DFT results

Calculations on Zn5S2Se2Te (R3m) with Stillinger-Weber (force field) yield a volume per atom of 23 A^3/atom. Experimentally, unstrained TiGe2 (Fddd) has a volume of 15.97 Å³/atom (diffraction). With optB86b-vdW, we obtain for TiSi2-type TiGe2 (+0.5% (001) biaxial strain) a volume per atom of 16 A^3/atom. With rSCAN, we obtain for Rh5Sn (R32) a volume per atom of 15 A^3/atom. Calculations on AgSnBi (F-43m) with rSCAN yield a volume per atom of 28 A^3/atom. Calculations on SrMgAl4 (P6/mmm) with DFT-HSE06 yield a volume per atom of 22 A^3/atom. Calculations on Cs4TlCl5 (I4) (+1.2% uniaxial strain along [100]) with SevenNet-l3i5+D3(BJ) (machine-learned potential) yield a volume per atom of 40 A^3/atom. With PET-OMAD-S (machine-learned potential), we obtain for Hg2SeTe (I-42d) a volume per atom of 32 A^3/atom. With EAM (force field), we obtain for Ta5Pt (C2/m) (-0.75% (100) biaxial strain) a volume per atom of 18 A^3/atom. With TM, we obtain for Mg2Al3In3 (C222) a volume per atom of 20 A^3/atom. With SevenNet-0 (machine-learned potential), we obtain for MgCN2 (R-3m) (-1% biaxial strain in the (11-20) plane) a volume per atom of 11 A^3/atom. With DFT-r2SCAN, we obtain for Pb2Fe2OS2F2 (I4/mmm) a volume per atom of 16 A^3/atom. With HISS, we obtain for Ir2AuZn3 (Cmmm) a volume per atom of 14 A^3/atom. With r²SCAN+D3(BJ), we obtain for KNaAu2Se2 (Amm2) a volume per atom of 26 A^3/atom. Calculations on BaSrZn4O6 (C2/m) with MACE-MPA-0+D3(BJ) (machine-learned potential) yield a volume per atom of 13 A^3/atom. With MACE-MPA-0 (machine-learned potential), we obtain for Mg4IrPdGe2 (P-6m2) a volume per atom of 18 A^3/atom. With DFT-r2SCAN, we obtain for W5Mo3 (P-4m2) a volume per atom of 16 A^3/atom. With HISS, we obtain for Ga2Al4N3As3 (Cm) (+0.8% uniaxial strain along [100]) a volume per atom of 16 A^3/atom. With DFT-HSE06, we obtain for ZnPbHgSnS4 (Pmm2) a volume per atom of 23 A^3/atom. With MACE-MPA-0 (machine-learned potential), we obtain for ZrAgAl (P-6m2) a volume per atom of 19 A^3/atom. With DFT-PBEsol, we obtain for La2ScAg3 (P4/mmm) a volume per atom of 24 A^3/atom. With DFT-PBEsol, we obtain for CaPtGeSi2 (I4mm) a volume per atom of 18 A^3/atom. Calculations on Sr2YBiO6 (C2/m) with DFT-r2SCAN yield a volume per atom of 15 A^3/atom. With DFT-HSE06, we obtain for Sr2PbSnO6 (P21/c) (at 4 GPa) a volume per atom of 14 A^3/atom. Calculations on LaYGaGe (C2) with r²SCAN+SOC yield a volume per atom of 25 A^3/atom.